As measured, Zn0.75Mg0.25S (alloy, P63mc) has a band gap of 3.95 eV (film, 300 K, optical transmission). We ran DD-RSH-CAM on MgZn3S4 [P-43m] and found that its theoretical band-gap energy is 4.3 eV.